Computed values

When BrFeO5Te2 in P21/c is calculated with r²SCAN, the spin magnetic moment μ_S on the iron atom is 3.83 Bohr magnetons. Measurements on it find an ordered moment of 4.02 μB (single crystal, for Fe, amplitude of incommensurate modulated moment, combined 1.8 K and 5 K data, neutron diffraction).
When L12 FeNi3 in Pm-3m is calculated with optB88-vdW, the spin magnetic moment μ_S on the iron atom is 2.88 Bohr magnetons and the spin magnetic moment μ_S on the nickel atom is 0.67 Bohr magnetons. Experimentally, it has an ordered moment of 2.99 μB (Cu3Au type, for Fe, ordered state) and an ordered moment of 0.62 μB (Cu3Au type, for Ni, ordered, neutron diffraction).
When terbium iron garnet (Tb3Fe5O12) in Ia-3d is calculated with BLYP (remark: 4f moments left out), the spin magnetic moment μ_S on the iron atom is 3.55 Bohr magnetons.
We ran PBE+U on iron orthosilicate (Fe2SiO4) in Pnma and found that its spin magnetic moment μ_S on the iron atom is 3.46 Bohr magnetons. Experimentally, it has an ordered moment of 3.83 μB (fayalite, for Fe, 35 K, M2 site, neutron diffraction).
When L12 FePt3 in Pm-3m is calculated with LAK, the spin magnetic moment μ_S on the iron atom is 3.66 Bohr magnetons and the spin magnetic moment μ_S on the platinum atom is 0.60 Bohr magnetons. Experimentally, FePt3 (Pm-3m) has an ordered moment of 3.3 μB (for Fe).
When β-iron disilicide is calculated with rVV10, the spin magnetic moment μ_S on the iron atom is 0.00 Bohr magnetons.
We ran revTPSS on double perovskite cesium sodium iron chloride in Fm-3m and found that its spin magnetic moment μ_S on the iron atom is 3.92 Bohr magnetons. Experiment gives it an ordered moment of 3.4 μB (for Fe, 1.5 K, neutron powder diffraction).
We ran r2SCAN with its own U and V on PbFe12O19 in P63/mmc (on the r2SCAN+U structure) and found that its spin magnetic moment μ_S on the iron atom is 4.02 Bohr magnetons.
When D03 Fe3Ga is calculated with vdW-DF2, the spin magnetic moment μ_S on the iron atom is 2.42 Bohr magnetons. As measured, Fe3Ga (Fm-3m) has an ordered moment of 1.5 μB (for Fe, 298 K, site A).
We ran r2SCANh on thulium orthoferrite (TmFeO3) in Pnma (remark: 4f moments left out) and found that its spin magnetic moment μ_S on the iron atom is 3.92 Bohr magnetons.
We ran r2SCAN0 on inverse Heusler CoFe2Ga and found that its spin magnetic moment μ_S on the iron atom is 3.37 Bohr magnetons and its spin magnetic moment μ_S on the cobalt atom is 1.98 Bohr magnetons.
When iron aluminate spinel is calculated with r2SCAN+D3 (remark: D3 may have made this false), the spin magnetic moment μ_S on the iron atom is 3.23 Bohr magnetons.